Task: estimate the rev-vdW-DF2 result for L12 FeNi₃.
Answer: volume per atom 10.9 Å³ per atom
Measurements on it find a volume of 11.14 Å³/atom (diffraction).

Task: estimate the MACE-MPA-0 (machine-learned potential) result for Sn₂Ge₃C₃ (space group P3m1).
Answer: volume per atom 17.3 Å³ per atom

Q: What does GGA-PBEsol give for Hf₂ScLaO₇ (space group C2)?
A: The volume per atom is 15.5 Å³ per atom.

Task: estimate the PBE+D3 result for AlAs.
Answer: volume per atom 23.1 Å³ per atom
In experiments on AlAs (F-43m), the volume is 22.67 Å³/atom (diffraction).